{"compound": "half-Heusler BiRhZr", "method": "r²SCAN+D4", "crystallographic density D_x [g/cm3]": 10.26, "decomposition energy ΔE_d (compound minus competing phases) [meV per atom]": -231}
{"compound": "trigonal KYCd2Te4 (potassium yttrium cadmium telluride)", "space_group": "P-3m1", "method": "r²SCAN+rVV10", "ΔH_f [eV/atom]": -1.06}
{"compound": "triclinic Zn3S2O11Te", "space_group": "P1", "method": "r²SCAN", "V/N [Å³ per atom]": 14.4}
{"compound": "hexagonal Cs3KO (cesium potassium oxide)", "space_group": "P6_3/mmc", "method": "PBE", "crystallographic density D_x [g/cm3]": 2.27, "decomposition energy ΔE_d (compound minus competing phases) [meV per atom]": 13, "cohesive energy (E_coh) [eV/atom]": 1.85, "DOS at E_F [per eV per atom]": 0.15}
{"compound": "hexagonal LiLu2Sb3 (lithium lutetium antimonide)", "space_group": "P6_3/mmc", "method": "HSE06", "calculated band-gap energy [eV]": 0.00}
{"compound": "orthorhombic YScSi2 (yttrium scandium silicide)", "space_group": "Amm2", "method": "r²SCAN", "magnetization M [Bohr magnetons per atom]": 0.00}
{"compound": "MnGa2Se4", "space_group": "I-42m", "method": "r²SCAN", "crystallographic density D_x [g/cm3]": 4.85, "decomposition energy ΔE_d (compound minus competing phases) [meV per atom]": 12, "cohesive energy (E_coh) [eV/atom]": 3.49}
{"compound": "tetragonal beryllium arsenide", "space_group": "I4_1/acd", "method": "r²SCAN+rVV10", "magnetization M [Bohr magnetons per atom]": 0.00}
{"compound": "hexagonal CeNi5 intermetallic", "space_group": "P6/mmm", "method": "r²SCAN", "magnetization M [Bohr magnetons per atom]": 0.19}
{"compound": "La2Cu2O5", "space_group": "P42/m", "method": "r²SCAN", "spin polarisation of the current along its most favourable direction [%]": 0.0, "maximum altermagnetic splitting ΔE_max [eV]": 0.00, "average altermagnetic (AM) splitting of opposite-spin bands [eV]": 0.000, "E(lowest non-altermagnetic order) − E(lowest altermagnetic order) [meV per magnetic atom]": -19.3}
{"compound": "monoclinic LiNa3Ge2O6", "space_group": "P2_1", "method": "r²SCAN", "crystallographic density D_x [g/cm3]": 3.37, "decomposition energy ΔE_d (compound minus competing phases) [meV per atom]": 16, "cohesive energy (E_coh) [eV/atom]": 4.45}
{"compound": "Rb3MoBr6", "space_group": "P6322", "method": "r²SCAN+rVV10", "magnetization M [Bohr magnetons per atom]": 0.00}
{"compound": "trigonal Li2EuO2 (lithium europium oxide)", "space_group": "P-3m1", "method": "PBE", "largest atom-resolved magnetic moment [μB]": 6.59, "saturation magnetic polarisation J_s [T]": 1.39, "magnitude of the spin polarisation P at the Fermi energy [%]": 100, "E(lowest non-FM order) − E(FM) [meV per magnetic atom]": 1}
{"compound": "orthorhombic BaNiC2 (barium nickel carbide)", "space_group": "Cmcm", "method": "r²SCAN+rVV10", "crystallographic density D_x [g/cm3]": 5.88, "decomposition energy ΔE_d (compound minus competing phases) [meV per atom]": 9, "cohesive energy (E_coh) [eV/atom]": 5.76}
{"compound": "hexagonal HfNiAl intermetallic", "space_group": "P-62m", "method": "PBE", "magnetization M [Bohr magnetons per atom]": 0.00}
{"compound": "monoclinic LiAs5O12", "space_group": "P2_1/m", "method": "r²SCANh", "ΔH_f [eV/atom]": -1.32}
{"compound": "tetragonal La5Ni2Sn intermetallic", "space_group": "I4/mcm", "method": "r²SCAN", "V/N [Å³ per atom]": 28.4}
{"compound": "orthorhombic UPtSi (uranium platinum silicide)", "space_group": "Pnma", "expt.": "UPtSi (alloy, Imma): ordered moment = 1.3 μB (for U, 1.5 K, neutron powder diffraction)", "method": "PBE", "largest atom-resolved magnetic moment [μB]": 1.78, "saturation magnetic polarisation J_s [T]": 0.42, "magnitude of the spin polarisation P at the Fermi energy [%]": 86, "E(lowest non-FM order) − E(FM) [meV per magnetic atom]": 8}
{"compound": "orthorhombic cobalt(III) oxyhydroxide", "space_group": "Pnnm", "method": "PBE", "magnetization M [Bohr magnetons per atom]": 0.00}
{"compound": "Li2CuAuO4", "space_group": "Fmmm", "method": "r²SCAN", "magnetization M [Bohr magnetons per atom]": 0.00}
{"compound": "hexagonal RaMnCO3F2", "space_group": "P6_3/m", "method": "r²SCAN", "calculated minimum direct energy gap [eV]": 3.62}
{"compound": "Sc3NiCuSi", "space_group": "Cmc21", "method": "r²SCAN", "ΔH_f [eV/atom]": -0.53}
{"compound": "ScTiC2", "space_group": "P63/mmc", "system": "no spin", "method": "r²SCAN", "ΔH_f [eV/atom]": -0.73}
{"compound": "hexagonal Na2BaSn intermetallic", "space_group": "P6_3mc", "method": "HSE06", "calculated minimum direct energy gap [eV]": 0.53, "crystallographic density D_x [g/cm3]": 3.51, "decomposition energy ΔE_d (compound minus competing phases) [meV per atom]": 3}
{"compound": "AgBiO3", "space_group": "R-3", "expt.": "optical gap = 0.8 eV (diffuse reflectance)", "method": "PBE", "calculated band-gap energy [eV]": 0.00}
{"compound": "GdRhO3", "space_group": "Cmcm", "method": "r²SCAN", "remark": "the magnetic order is undecided", "magnetization M [Bohr magnetons per atom]": 0.00}
{"compound": "orthorhombic RbLu2F7 (rubidium lutetium fluoride)", "space_group": "Cmmm", "method": "PBE", "V/N [Å³ per atom]": 17.1}
{"compound": "trigonal Zr3Ta5V16 intermetallic", "space_group": "P3m1", "method": "r²SCAN", "magnetization M [Bohr magnetons per atom]": 0.00}
{"compound": "monoclinic NaGd2F7 (sodium gadolinium fluoride)", "space_group": "C2/m", "method": "PBE", "ΔH_f [eV/atom]": -3.74}
{"compound": "tetragonal K2MoCl4 (potassium molybdenum chloride)", "space_group": "P4/mmm", "method": "r²SCAN", "ΔH_f [eV/atom]": -1.75}
{"compound": "hexagonal Sr4NaN2I3", "space_group": "P-6m2", "method": "r²SCAN", "ΔH_f [eV/atom]": -1.31}
{"compound": "orthorhombic CuMnVO4 (copper manganese vanadium oxide)", "space_group": "Imma", "method": "r²SCAN", "crystallographic density D_x [g/cm3]": 4.98, "decomposition energy ΔE_d (compound minus competing phases) [meV per atom]": 54, "cohesive energy (E_coh) [eV/atom]": 5.27}